Computed values

PBEsol gives CoSi2 in C2/m (on the lattice of CoGe2) a Debye characteristic temperature from elastic data of 467.7 K. In the lab, unstrained CoSi2 (Fm-3m) shows a Debye temperature of 520 K (calorimetric, low-temperature specific heat).
BEEF-vdW predicts that Sn2TeSe in P-6m2 has an average DOS within approximately ±0.2 eV of the Fermi level of 0.122 states/eV per atom.
r²SCAN predicts that Ba2Fe2OSe2H2 in I4/mmm has a D_calc of 5.474 g cm⁻³, a mean NN distance of 2.467 Å, a cell parameter a of 4.172 Å, a unit cell dimension c of 19.60 Å and an average H-site bond length (8 nearest neighbors) of 2.788 Å.
r2SCAN+rVV10 gives intermetallic MgZrRuRh in P-42m an E_form of -0.58 eV per atom.
r2SCAN+SOC gives ordered Zr₀.₅Ti₀.₅Co in Fm-3m (-2.4% biaxial strain in the (111) plane) an average DOS within approximately ±0.2 eV of the Fermi level of 0.591 states/eV per atom, a maximum spin magnetic moment on a single atom of 1.393 Bohr magnetons and a magnitude of the largest atomic orbital magnetic moment of 0.043 Bohr magnetons.
PBEsol+D3(BJ) gives BiAs₂Te₃ in P-3m1 (+1.2% shear strain between [1-100] and [0001]) an energy difference ΔE with respect to the unstrained lattice of 0.781 meV per atom and a τ_shear of 0.770 GPa.
r²SCAN gives intermetallic CsIn₃ in I-4m2 (-0.5% uniaxial strain along [001]) a volume of 35.8 Å^3/atom. In experiments on unstrained CsIn3 (I-4m2), the volume is 34.77 Å³/atom (diffraction).
rev-vdW-DF2 predicts that Sr₁₀N₄SeS₃ in P1 (-3% biaxial strain in the (010) plane, other dimensions held) has a hole effective mass mh* harmonically averaged over directions of 1.820 m₀.
r²SCAN gives Cs₂UI₆ (cesium uranium iodide) in P-3m1 (remark: doubtful) a calculated band-gap energy of 0.00 eV.
revPBE0 gives SrPb₅Te₆ (strontium lead telluride) in C2/m (-3% biaxial strain in the (001) plane) a calculated min. direct gap of 2.043 eV.
PBEsol predicts that Mn2Co5 in R-3m has an E_form of 0.03 eV per atom.
PBEsol predicts that MnGaGe (manganese gallium germanide) in P4/nmm (+2% biaxial strain in the (001) plane, other dimensions held) (remark: doubtful) has an energy difference ΔE with respect to the unstrained lattice of 10.56 meV per atom.
PET-OMat-S (machine-learned potential) predicts that Hf₂MoTiO₈ (hafnium molybdenum titanium oxide) in C222 has a bulk modulus B0 of 177 GPa.
rev-vdW-DF2 gives YOI in R-3m a hole effective mass mh* harmonically averaged over directions of 0.694 m₀, an arithmetic mean of the Voigt and Reuss shear moduli of 20.83 GPa, a Hill-averaged Young's modulus of 52.96 GPa, a c11 of 111.7 GPa and a c12 of 36.34 GPa.
HSE06+D3 predicts that GaAlS₃ (gallium aluminum sulfide) in Cmc2₁ (-2.25% biaxial strain in the (010) plane) has a volume of 19.1 Å^3/atom.
rev-vdW-DF2 gives KNaAl₂Ge₂ (potassium sodium aluminum germanide) in P4mm (at 8 GPa) a volume of 20.1 Å^3/atom.
r²SCAN predicts that Co₆Hf₃B₃Si₂Ge in Fmm2 (-0.75% biaxial strain in the (001) plane) has an average DOS within approximately ±0.4 eV of the Fermi level of 0.433 states/eV per atom, an energy difference ΔE with respect to the unstrained lattice of 1.668 meV per atom and a ⟨σ∥⟩ (tension positive) of -3.131 GPa.
r2SCAN+D3(BJ) gives ZnGeO₃ in Pnma a hole effective mass mh* harmonically averaged over directions of 3.300 m₀ and a median energy of optical excitations of 10.30 eV.
WC gives Co₃GeSi in Cmcm a net magnetic moment μ of 0.24 μ_B/atom.
rSCAN gives AlGaSTeSe in P1 an electron band mass of 0.32 m₀.
r²SCAN gives intermetallic Ag₅Al₄ in P-1 (-1.5% uniaxial strain along [001]) a cell parameter a of 5.035 Å, a cell length b of 5.032 Å, a unit cell dimension c of 6.848 Å, a D_calc of 7.322 g cm⁻³, a mean NN distance of 2.713 Å and a d_min(Ag–first shell) of 2.704 Å.
HSE06 predicts that Sn₂MoS₄Se₂ in C2/m has a maximum spin magnetic moment on a single atom of 1.762 Bohr magnetons.
GFN1-xTB (tight binding) gives ordered Sn₀.₂₅Ge₀.₁₂₅Si₀.₆₂₅ in Cmm2 (remark: without LO-TO splitting) a highest phonon wavenumber at q = 0 (without LO–TO splitting) of 467 cm-1.
LDA gives Os₂O₂BrCl₃ in C2 an average DOS within approximately ±0.2 eV of the Fermi level of 0.256 states/eV per atom.